First-principles data

Formula	Symmetry	System	Method	Remark	Result	measured
scandium gold nickel oxide ScAu2NiO4	#164	-	WC	not the ground state; doubtful: it includes the strain energy of another functional's geometry	heat of formation -1.36 eV atom⁻¹	-
strontium copper chromium oxide Sr3CuCrO6	#15	-	r²SCAN	-	total magnetic moment per atom 0.00 μ_B/atom	-
MgAl2N2F2	#216	-	r²SCAN	-	atomic volume 10.9 Å³ per atom	-
chromium gold oxide CrAuO2	#166	at p = 10 GPa	LDA (VWN)	-	total magnetic moment per atom 0.75 μ_B/atom	-
TaWSe4	C2/m	-	PBE+D3(BJ)	-	a 25.93 Å; lattice parameter b 3.355 Å; unit-cell edge length c 5.811 Å; calculated density 9.174 g/cm3; average nearest-neighbour interatomic distance 2.552 Å; β angle of the conventional unit cell 102.9 degrees	W0.50Ta0.50Se2 (alloy, CdCl2 type, R-3m): density = 8.999 g/cm³ (powder, X-ray density)
Ge5Si3	P3m1	-1% uniaxial strain along [11-20]	GGA-PBE	-	E(ε) − E(0) 0.992 meV/atom; uniaxial stress (tension positive) -1.393 GPa	-
ordered W0.5Mo0.5	#65	(001) plane strained biaxially by -1.2%	WC	-	atomic volume 15.5 Å³ per atom	-
lithium zinc phosphate (LiZnPO4)	#82	+1% [001] uniaxial strain	GGA-PBEsol	-	electron effective mass 0.53 m_e	-
Sc2SeTe2	-	2D slab	MS2	-	valence band maximum below the vacuum level 5.64 eV	-
zirconium tetrachloride (ZrCl4)	#13	-1.2% [100] uniaxial strain	PBE+D3(BJ)	-	ε_s 6.1	-
PtNi3Al4	Pm	-	PET-OMat-S (machine-learned potential)	without LO-TO splitting	top zone-centre optical mode 376 cm⁻¹	-
ordered Cd0.25Hg0.75I2	#111	-	PET-OMat-S+D3(BJ) (machine-learned potential)	-	lowest zone-centre optic mode frequency (negative when imaginary) 15.94 cm⁻¹	-
lithium silver hydride LiAgH2	#166	-	LDA	-	heat of formation -0.22 eV atom⁻¹	-
GaAl2N2P	P21	-	WC	-	calculated smallest direct gap 2.594 eV	-
vanadium tantalum niobium carbide VTaNbC3	#164	33% unlike-species pairs, P-3m1 ordering	PET-MAD-S 1.6 (machine-learned potential)	-	bulk modulus 243 GPa	-
Ru-Cu-Al compound RuCuAl4	#129	(001) plane strained biaxially by -2%	GGA-PBE	doubtful	E(ε) − E(0) 5.994 meV/atom	-
TaVN2	P-6	at 3 GPa	LDA	-	density of states within about 0.4 eV of the Fermi energy 0.217 states/eV per atom	-
Tl2MgZnH6	Fm-3m	-	GGA-PBEsol	-	atomic volume 11.9 Å³ per atom	-
FeCoPd	Pmm2	-	GGA-PBEsol	-	calculated density 9.923 g/cm3; average nearest-neighbour interatomic distance 2.477 Å; a 2.631 Å; lattice parameter b 3.545 Å; unit-cell edge length c 7.938 Å; average distance from the Pd site to its 12 nearest neighbors 2.629 Å	-
ordered InP0.75As0.25	#8	(010) plane strained biaxially by -0.5%	GGA-PBEsol	-	E(ε) − E(0) 0.520 meV/atom; mean in-plane stress σ_∥ (positive = tensile) -0.621 GPa	-
epsilon-FeSi	P213	-3% uniaxial strain along [001]	r²SCAN	-	atomic volume 10.5 Å³ per atom	-
Be3CdO4	Pm	-1.5% biaxial strain in the (001) plane	HSE06@PBE	-	calculated E_g 3.29 eV	-
LuNi2 Laves phase	Fd-3m	+0.8% uniaxial strain along [001]	PET-OMAD-S (machine-learned potential)	-	atomic volume 14.2 Å³ per atom	unstrained LuNi2 (Fd-3m): volume = 14.81 Å³/atom (diffraction)
Cu2Sb2Se5	-	2D slab, in-plane ε_xx = ε_yy = +2%	vdW-DF-cx	-	density of states within about 0.2 eV of the Fermi energy 0.695 states/eV per atom	-
Li4In3CoO8	C2/m	-	r²SCAN	-	maximum site-projected spin moment 0.000 μ_B	-
BaAlSiH	#156	-	vdW-DF-cx	-	heat of formation -0.58 eV atom⁻¹	-
molybdenum boride Mo5B6	#65	(001) plane strained biaxially by -3%	GGA-PBEsol	-	atomic volume 9.4 Å³ per atom	-
K2TeO3	P-3	-4.5% biaxial strain in the (0001) plane, other dimensions held	BLYP	-	calculated E_g 3.47 eV	-
Sn2Pb3SSe4	#8	-	r²SCAN	-	heat of formation -0.57 eV atom⁻¹	-
potassium metasilicate (K2SiO3)	#15	in the unit cell of K2CO3	GGA-PBE	doubtful	hole effective mass (harmonic mean over directions) 2.594 m_e	-
ZrMn4Al8	I4/mmm	at 4 GPa	r²SCAN	-	atomic volume 13.6 Å³ per atom	-
Ga4P2AsSb	#8	-	GFN1-xTB (tight binding)	-	bulk modulus 62 GPa	-